Computed values

CoMnO₃ (space group R3̄) / r2SCAN+U shifted to the HSE06 gap / refractive index at 589 nm (E ⊥ c): 2.97 / n_c(589 nm): 2.77
HfSnS₃ (space group Pnma) / r2SCAN+rVV10 shifted to the HSE06 gap / a-axis refractive index at 589 nm: 3.24 / b-axis refractive index at 589 nm: 3.29 / n_c(589 nm): 3.18
Rb₃P₆N₁₁ (space group P4₁32) / DFT (r2SCAN) / electron effective mass for density of states calculations: 0.63 mₑ / effective density of states in the conduction band at 300 K: 1.2e+19 cm^-3 / energy difference between the first and second conduction bands: 0.46 eV / hole effective mass: 2.1 mₑ / m*_DOS,h: 1.8 mₑ / valence-band effective DOS at 300 K: 6.1e+19 cm^-3
MnV3O8 (space group Cm) / r2SCAN+U / bulk modulus: 145 GPa
C10H6BrN3S (space group P-1) / hybrid DFT (HSE06) / computed E_g: 3.2 eV
Sr₂CoTaO₆ (space group C2/m) / r2SCAN+U / average atomic basin volume of strontium from Bader analysis: 15.2 Å3 / average atomic basin volume of cobalt from Bader analysis: 7.0 Å3 / average atomic basin volume of tantalum from Bader analysis: 8.7 Å3 / average atomic basin volume of oxygen from Bader analysis: 11.9 Å3
antiperovskite La₃InO (space group Pm3̄m) / r2SCAN+rVV10 / La 5d PDOS per atom integrated over occupied states: 2.0 / normalized first moment of the occupied La 5d projected density of states about E_F: -1.86 eV / La 4f PDOS per atom integrated over occupied states: 0.1 / normalized first moment of the occupied La 4f projected density of states about E_F: -2.29 eV / In 5s PDOS per atom integrated over occupied states: 1.2 / normalized first moment of the occupied In 5s projected density of states about E_F: -5.41 eV
ZrCrGe₂ (space group Pbam) / DFT (r2SCAN) / elastic constant C11: 214 GPa / elastic constant C12: 32.6 GPa / elastic constant C13: 65.0 GPa / elastic constant C22: 202 GPa / elastic constant C23: 74.4 GPa / elastic constant C33: 256 GPa
Mg₃IrGa₃ (space group C2/m) / DFT (r2SCAN) / elastic constant C46: 2.5 GPa
Li₄TiSnO₆ (space group C2) / DFT (r2SCAN) / V/N: 9 Å³/atom
Ca₂Ni₃CuGe₄ (space group P4̄m2) / DFT (r2SCAN) / real part of the dielectric constant at a wavelength of 633 nm: -7.8 / imaginary dielectric function ε_2(633 nm): 11
TlAg₅Te₄ (space group Immm) / r2SCAN+rVV10 / abs. cross section per particle volume (small sphere in water, 400–700 nm): 12 μm²/μm³ / abs. cross section per particle volume (small sphere in water, 700–1350 nm): 11 μm²/μm³
SrMnF₆ (space group R3̄m) / hybrid DFT (HSE06) / computed direct band gap: 5.26 eV
barium zincate (space group Pna2₁) / DFT (r2SCAN) / V/N: 17 Å³/atom [experiment: BaZnO2 (P3121): volume = 16.84 Å³/atom (diffraction)]
triuranium disilicide (space group P4/mbm) / DFT (r2SCAN) / absolute local spin moment on U including SOC: 1.91 Bohr magnetons
Mg2CoRh5B2 (space group P4/mbm) / DFT (r2SCAN) / ΔH_f: -0.5 eV per atom